Crystal, Space group, Case, expt., Functional, Remark, Result
NiAl (nickel monoaluminide), Pmmn, on the lattice of NiSi, -, DFT-LDA, -, electronic DOS in a window of about ±0.2 eV centered on the Fermi energy 0.526 states/eV per atom; mean magnitude of the group velocity on the Fermi surface 5.012 10⁵ m/s
MgAg2Al2, C2/m, +2.4% biaxial strain in the (001) plane, -, r2SCAN meta-GGA, -, unit-cell parameter a 13.58 angstrom; b 4.561 angstrom; c-axis lattice parameter 2.991 angstrom; calculated density 5.513 g/cm^3; mean NN distance 2.749 angstrom; minimum first-shell distance around Ag 2.699 angstrom
InGa5Bi6, P3m1, at 4 GPa, -, r2SCAN meta-GGA, -, lowest Γ-point phonon frequency excluding acoustic modes (imaginary reported as negative) 17.13 cm⁻¹
WV3S6Te2, P3m1, -, -, r2SCAN meta-GGA, -, electronic DOS in a window of about ±0.4 eV centered on the Fermi energy 0.278 states/eV per atom; spin polarization near the Fermi level -21.45 %; maximum atom-resolved spin moment 1.097 μB
Ti3Ag, Pm-3n, -, -, EAM (force field), without LO-TO splitting, ω_max(Γ) 371 cm⁻¹
CaZnO2, R-3m, -, -, DFT-LDA, without LO-TO splitting, ω_max(Γ) 776 cm⁻¹
InGeSbSe4, R3m, +6.75% shear strain between [11-20] and [0001], -, r²SCANh, -, computed Eg (direct) 0.377 eV
In3AlN3Sb, P3m1, -, -, HSE06 hybrid DFT, -, atomic volume 18.1 Å3/atom
gamma-nitrogen, -, at 1 GPa, N2 (Pa-3) at ambient pressure: highest zone-centre phonon 2328 cm⁻¹ (Raman), rVV10, without LO-TO splitting, ω_max(Γ) 2319 cm⁻¹
La2Sc2Si2N, I4/mmm, -, -, HSE06 hybrid DFT, without LO-TO splitting, ω_max(Γ) 441 cm⁻¹
RbLiPdF6, P312, -, -, r2SCAN meta-GGA, -, total (electronic + ionic) dielectric constant 4.8
LaMn2Si2, I4/mmm, -, "net moment 0.688 μB/atom (give or take 0.08, the ferromagnetic component of a canted order, at 3 K, by neutron diffraction, on a powder)", AM05+SOC, -, net magnetic moment μ 0.74 μB/atom
Y2ScAg3, P4/mmm, -, -, GGA-PBEsol, -, electronic DOS in a window of about ±0.2 eV centered on the Fermi energy 0.704 states/eV per atom; G_Hill 32.34 GPa; polycrystalline Young's modulus (Hill) 85.55 GPa; single-crystal elastic constant C11 111.2 GPa; single-crystal elastic constant C12 62.12 GPa; single-crystal elastic constant C13 66.40 GPa
MgPd3Pt2, P-3m1, -, -, PBEsol+SOC, -, electronic DOS in a window of about ±0.2 eV centered on the Fermi energy 0.929 states/eV per atom
Be2HgZnSe4, Cm, +3.6% shear strain between [100] and [010], -, GGA-PBEsol, without LO-TO splitting, ω_max(Γ) 510 cm⁻¹
Ge4Se3Te, Cmmm, -, -, r²SCAN+SOC, -, ΔEf -0.08 eV atom⁻¹
Sc8CuRuRh2, I4/mmm, -, -, r2SCAN meta-GGA, without LO-TO splitting, ω_max(Γ) 250 cm⁻¹
Bi2S2ICl, Pm, -, -, DFT-LDA, -, ω_max(Γ) of the simulation cell 257.1 cm⁻¹
SrZn2N2, P-3m1, -, -, PET-OMAD-S (machine-learned potential), without LO-TO splitting, ω_max(Γ) 462 cm⁻¹
NiAlGe, P4/nmm, -, -, MACE-MPA-0 (machine-learned potential), -, atomic volume 14.6 Å3/atom
rock-salt SrO, Fm-3m, -0.8% biaxial strain in the (001) plane, unstrained SrO (Fm-3m): volume 17.01 Å³/atom (diffraction), rigid-ion Morse (force field), -, atomic volume 16.8 Å3/atom
Li2ZnCdIn2Se6, P1, -, -, HSE06 hybrid DFT, -, ω_max(Γ) of the simulation cell 378.8 cm⁻¹; ΔE_mix vs. Cm LiCdInSe3 and Cm LiZnInSe3 1.417 meV per atom
AgInS2 (silver indium sulfide), P3m1, -, -, GGA-PBEsol, without LO-TO splitting, ω_max(Γ) 337 cm⁻¹
MnRuRhGe, F-43m, -, -, r2SCAN meta-GGA, -, ΔEf -0.45 eV atom⁻¹
In2Ga2As3Sb, P3m1, -0.5% biaxial strain in the (0001) plane, -, GGA-PBEsol, without LO-TO splitting, ω_max(Γ) 245 cm⁻¹
LuSbO3, R3m, -, -, MACE-MPA-0 (machine-learned potential), -, G_Hill 33.78 GPa; polycrystalline Young's modulus (Hill) 89.43 GPa; ω_max(Γ) of the simulation cell 691.8 cm⁻¹; Poisson's ratio (Voigt–Reuss–Hill average) 0.324; longitudinal sound velocity vl (polycrystalline) 4.406 km s⁻¹; aggregate shear-wave velocity VS 2.249 km s⁻¹
Rh2In3, P-3m1, -1.6% uniaxial strain along [0001], -, PET-OMat-S (machine-learned potential), -, atomic volume 19.6 Å3/atom
Pt3Se4S2, C2/m, -, -, optB88-vdW, -, ΔEf -0.42 eV atom⁻¹
IrNi4, I4/m, -, -, PET-OMat-S (machine-learned potential), -, ΔEf 0.00 eV atom⁻¹
SrMg2SbBi, P3m1, -, -, GGA-PBEsol, -, single-crystal elastic constant C13 21.46 GPa; single-crystal elastic constant C33 63.63 GPa; single-crystal elastic constant C44 27.71 GPa; Poisson's ratio (Voigt–Reuss–Hill average) 0.231; longitudinal sound velocity vl (polycrystalline) 3.767 km s⁻¹; aggregate shear-wave velocity VS 2.227 km s⁻¹
BaRh3B2, P6/mmm, +1% biaxial strain in the (0001) plane, -, SevenNet-0 (machine-learned potential), -, ΔE vs. the undeformed cell 1.791 meV per atom; mean in-plane normal stress in the tension-positive convention 1.974 GPa
BaSI, Immm, -, -, r²SCAN0, -, computed band-gap energy 4.23 eV